Q: What does MGGAC give for Cd<sub>2</sub>Sn<sub>2</sub>P<sub>3</sub>Sb in C2 (ε<sub>biax</sub> = +1.5% in the (010) plane)?
A: The calculated minimum direct band gap is 1.055 eV.

Q: What does HSE03 give for PdCl<sub>4</sub> in I4<sub>1</sub>md (remark: doubtful)?
A: The calculated minimum direct band gap is 1.043 eV.

Task: estimate the HSE06 result for CsLiCdS<sub>2</sub> in P3m1.
Answer: calculated minimum direct band gap 2.488 eV

Task: estimate the GLLB-SC result for BaMgS2 in Cmcm.
Answer: calculated minimum direct band gap 4.674 eV

Q: What does r²SCAN give for LiTaIrAl in F-43m?
A: The calculated minimum direct band gap is 1.600 eV.

Q: What does HSE06 give for TeSe3O12 in P2?
A: The calculated minimum direct band gap is 2.816 eV.

Q: What does AM05 give for Na<sub>6</sub>Ga<sub>2</sub>As<sub>3</sub>P in Cm?
A: The calculated minimum direct band gap is 0.917 eV.

Q: What does TPSS give for Ag2AuTlTiSe4 in P-42m?
A: The calculated minimum direct band gap is 1.540 eV.

Q: What does HSE06 give for La<sub>4</sub>Se<sub>3</sub>SCl<sub>4</sub> in Pm (biaxially strained by +2.4% in the (001) plane, cell otherwise fixed)?
A: The calculated minimum direct band gap is 2.318 eV.

Task: estimate the HISS+SOC result for SrHfP<sub>2</sub>O<sub>8</sub> in P-3.
Answer: calculated minimum direct band gap 7.085 eV, reciprocal of the direction-averaged inverse hole effective mass 2.000 mₑ, Hill shear modulus 45.90 GPa, Hill-averaged Young's modulus 114.6 GPa, elastic tensor component C<sub>11</sub> 185.3 GPa and elastic tensor component C<sub>12</sub> 88.11 GPa

Q: What does r²SCAN give for ReSTe in F-43m?
A: The calculated minimum direct band gap is 0.779 eV.

Q: What does mTASK give for 4H-SiC (ε<sub>biax</sub> = -1.5% in the (11-20) plane)?
A: The calculated minimum direct band gap is 4.256 eV.
When unstrained SiC (3C, F-43m) is measured, the smallest direct gap is 6.0 eV (298 K).

Q: What does HSE12s give for CuBiS<sub>2</sub> in I-42d?
A: The calculated minimum direct band gap is 1.604 eV.
When CuBiS2 (Pnma) is measured, the band gap is 1.65 eV (approximate value).

Task: estimate the GLLB-SC result for Ga<sub>2</sub>AlP<sub>3</sub> in P3m1 (fixed Ga<sub>2</sub>AlAs<sub>3</sub> cell).
Answer: calculated minimum direct band gap 1.862 eV

Task: estimate the r²SCAN result for geikielite (MgTiO<sub>3</sub>) in R-3.
Answer: calculated minimum direct band gap 4.041 eV
Measurements on it find a band gap of 3.7 eV (298 K).

Q: What does HSE06 give for pyrite PtN<sub>2</sub> (biaxially strained by +2.4% in the (001) plane, cell otherwise fixed)?
A: The calculated minimum direct band gap is 1.966 eV.

Task: estimate the HSE06 result for GaAl<sub>2</sub>N<sub>3</sub> in P6<sub>3</sub>mc (ε<sub>biax</sub> = -1% in the (0001) plane).
Answer: calculated minimum direct band gap 4.626 eV
Experimentally, GaAl2N3 (alloy, P63mc) has a band gap of 4.87 eV (film, optical transmittance and reflectance).

Task: estimate the HSE06 result for stannite Cu<sub>2</sub>CdSnTe<sub>4</sub>.
Answer: calculated minimum direct band gap 0.741 eV

Q: What does DSH give for FrLiHgTeSe in C222<sub>1</sub>?
A: The calculated minimum direct band gap is 1.994 eV.

Q: What does PBEsol+D3(BJ) give for SrB2O4 in Cccm?
A: The calculated minimum direct band gap is 5.002 eV.

Q: What does HISS+SOC give for MoZrSnSe6 in R3 (remark: doubtful: the gap is so narrow that the bands may be crossed or inverted)?
A: The calculated minimum direct band gap is 0.137 eV.

Task: estimate the CAM-B3LYP result for Cu<sub>2</sub>SiO<sub>3</sub> in Cmc2<sub>1</sub> (ε<sub>biax</sub> = -0.8% in the (100) plane).
Answer: calculated minimum direct band gap 6.087 eV

Task: estimate the HSE06 result for titanite-type CaGe<sub>2</sub>O<sub>5</sub> in C2/c (ε<sub>biax</sub> = +2% in the (001) plane).
Answer: calculated minimum direct band gap 4.409 eV

Task: estimate the HISS result for YSc<sub>3</sub>Ga<sub>2</sub>N<sub>6</sub> in P2/m.
Answer: calculated minimum direct band gap 2.259 eV

Q: What does LDA give for HgZn<sub>7</sub>S<sub>7</sub>Se in P3m1 (remark: doubtful: the gap is so narrow that the bands may be crossed or inverted)?
A: The calculated minimum direct band gap is 0.119 eV.

Task: estimate the HSE06 result for LiSb<sub>3</sub>O<sub>4</sub>Cl<sub>2</sub> in Amm2 (ε<sub>biax</sub> = +3% in the (100) plane).
Answer: calculated minimum direct band gap 3.387 eV, E(ε) − E(0) 10.70 meV atom⁻¹ and average of the two in-plane principal stresses (tension taken as positive) 3.157 GPa

Q: What does MS0 give for Al<sub>3</sub>BN<sub>4</sub> in P-43m (ε<sub>biax</sub> = -0.5% in the (110) plane)?
A: The calculated minimum direct band gap is 3.998 eV.

Q: What does DD-PBE0 give for Al<sub>4</sub>C<sub>2</sub>SSe in I-4?
A: The calculated minimum direct band gap is 2.405 eV.

Q: What does HSE06 give for Sr<sub>2</sub>AuO<sub>2</sub>Cl in R-3m (fixed Sr<sub>2</sub>AuO<sub>2</sub>Br cell)?
A: The calculated minimum direct band gap is 4.004 eV.

Q: What does HSE06+D3(BJ) give for N2SeS2O2 in C2/c (at 1.5 GPa)?
A: The calculated minimum direct band gap is 2.328 eV.

Q: What does non-SCC DFTB+LJ (tight binding) give for BN in Fmm2 (+1.5% shear deformation between [100] and [010])?
A: The calculated minimum direct band gap is 3.855 eV.
When BN (hexagonal (layered), P63/mmc) is measured, the smallest direct gap is 6.42 eV (film, 300 K, photocurrent excitation spectroscopy).

Q: What does B1WC give for BeMg<sub>4</sub>S<sub>5</sub> in I-4m2?
A: The calculated minimum direct band gap is 4.460 eV.